DFT results

| Crystal | Symmetry | Case | Method | Remark | Result | lab value |
|---|---|---|---|---|---|---|
| Al2GaInN4 | P-42m | neutral antisite indium on the aluminum sublattice, 32-atom simulation cell, with respect to the elemental phases | DFT-PBEsol | - | ΔEf 3.10 eV | - |
| Cd3SeTe2 | Imm2 | (010) surface, 13.5 Å film | DFT-PBEsol | - | electron affinity 4.23 eV | - |
| Ta3Ge2Si4 | C222 | (001)-oriented surface, 6.6 Å thick layer | DFT-PBEsol | - | average distance from each atom to its closest neighbor 2.601 Å; z_max − z_min of the slab's atomic positions 4.645 Å; minimum interatomic distance 2.577 Å | - |
| VTiO4 | I-4m2 | - | DFT-PBEsol | - | magnetization M 0.16 Bohr magnetons per atom | - |
| gallium monotelluride (GaTe) | - | 2D sheet | HSE06@PBE | - | theoretical E_gap 2.18 eV | - |
| Zn5S4Se | R3m | substitutional phosphorus impurity at the sulfur site (site 2 of 4), 25% P substitution | DFT-PBEsol | - | lattice parameter along the a axis 3.786 Å; unit-cell parameter c 48.00 Å; mean dopant–neighbour distance over the 4 closest atoms 2.354 Å; volumetric strain based on volume per atom 0.021 % | - |
| wurtzite CdTe | P63mc | (11-20) surface, 7.0 Å film | PBEsol+D3(BJ) | - | electron affinity 3.40 eV | CdTe (F-43m): electron affinity = 4.28 eV (p-type) |
| SnPtSe4 | - | sheet, under -2% of biaxial strain in its plane | DFT-PBEsol | - | lattice parameter along the a axis 3.681 Å; b-axis lattice constant 6.361 Å; thickness t measured between outermost atomic centres 3.064 Å | - |
| Pd2GeSi | P4mm | substitutional gallium impurity at the germanium site, 1 out of 8 | r²SCAN+rVV10 | - | near-Fermi-level density of states (DOS, window half-width ≈ 0.4 eV) 0.196 states/eV per atom | - |
| tetragonal chromium monoboride | I41/amd | - | DFT (LDA) | doubtful: it includes the strain energy of another functional's geometry | formation energy -0.59 eV atom⁻¹ | CrB (orthorhombic, Cmcm): formation enthalpy = -75.4 kJ/mol |
| VSc2 | P-6m2 | (11-20)-oriented surface, 9.4 Å thick layer | DFT-PBEsol | - | average distance from each atom to its closest neighbor 2.773 Å; z_max − z_min of the slab's atomic positions 7.332 Å; minimum interatomic distance 2.692 Å | - |
| blue gold (In2Au) | - | (111)-oriented surface, 3.8 Å thick layer | DFT-PBEsol | - | workfunction 4.15 eV | - |
| NiCu3Sr2As4 | C222 | - | SevenNet-l3i5 (machine-learned potential) | - | formation energy -0.55 eV atom⁻¹ | - |
| FeCoNiAl | P4mm | - | DFT-PBEsol | - | magnetization M 1.11 Bohr magnetons per atom | - |
| ZrHf3O8 | I-42m | - | DFT-PBE | - | mean atomic volume 11.3 A^3/atom | - |
| GaScYN3 | P3m1 | substitutional calcium impurity at the scandium site, 1 out of 4 | DFT-PBEsol | - | substitution energy 3.22 eV | - |
| Co | Fm-3m | (001) surface, 19.3 Å film | vdW-DF-cx | - | theoretical E_gap 0.00 eV | bulk Co (A1, Fm-3m): band gap = 0 eV (metallic, no gap) |
| GeSi5 | Imm2 | (100) surface, 7.7 Å film, hydrogen-capped | DFT-PBE | doubtful: it includes the strain energy of another functional's geometry | surface energy referenced to the bulk and molecular H2 0.166 J/m² | - |
| HgRu2Si | P4/mmm | neutral antisite ruthenium on the silicon sublattice, 32-atom supercell | DFT-PBEsol | doubtful | near-Fermi-level density of states (DOS, window half-width ≈ 0.4 eV) 0.992 states/eV per atom | - |
| monoclinic scandium sesquioxide | - | (100)-oriented surface, 4.3 Å thick layer | DFT-PBE | - | ionization energy 5.64 eV | - |
| MgZnSi2O6 | R3 | V substituting for Si (site 1 of 2), 25% V | mBJ | - | M_tot per cell 1 Bohr magnetons; largest single-site spin moment (m_max) 0.876 Bohr magnetons | - |
| Si2GeN4 | P21/m | O substituting for N (site 3 of 4), 1 in 16 | SevenNet-l3i5 (machine-learned potential) | - | substitution energy -1.11 eV | - |
| LiAlS2 | R3m | (11-20) surface, 7.6 Å film | HSE06@PBE | - | electron affinity 3.17 eV | - |
| B2 RuAl | Pm-3m | (110) surface, 6.3 Å film | DFT-PBEsol | - | near-Fermi-level density of states (DOS, window half-width ≈ 0.2 eV) 0.926 states/eV per atom | - |
| AlGaN2 | - | (11-20)-cut slab, t ≈ 8 Å, outermost Ga atoms replaced with B | DFT-PBE | - | average distance from each atom to its closest neighbor 1.736 Å; thickness t measured between outermost atomic centres 5.894 Å; distance from a substituent to the closest unsubstituted atom of the slab 1.458 Å | - |
| L10 AgAu | - | (110)-oriented surface, 6.2 Å thick layer | MACE-MPA-0 (machine-learned potential) | - | surface energy σ 0.83 J/m² | - |
| rhombohedral germanium(II) selenide | - | 2D sheet, 1L nanosheet | PET-OMAD-S (machine-learned potential) | doubtful: it includes the strain energy of another functional's geometry | formation energy -0.10 eV atom⁻¹ | - |
| WNbS4 | - | 2D sheet | DFT-PBEsol | - | formation energy -1.01 eV atom⁻¹ | - |
| MoWSi4 | P21/m | - | DFT-PBE | - | frequency of the lowest Γ-point optical mode (negative values denote imaginary frequencies) 148.1 cm-1 | - |
| GaAl5N6 | P31m | (10-10)-oriented surface, 14.1 Å thick layer | DFT-PBEsol | - | theoretical E_gap 2.95 eV | - |
| titanium(II) selenide (TiSe) | P63/mmc | - | DFT-PBEsol | - | mean atomic volume 16.5 A^3/atom | volume = 17.06 Å³/atom (diffraction) |
| W2Si3Ge | Amm2 | (010)-oriented surface, 9.1 Å thick layer | DFT-PBE | doubtful: it includes the strain energy of another functional's geometry | surface energy σ 2.06 J/m² | - |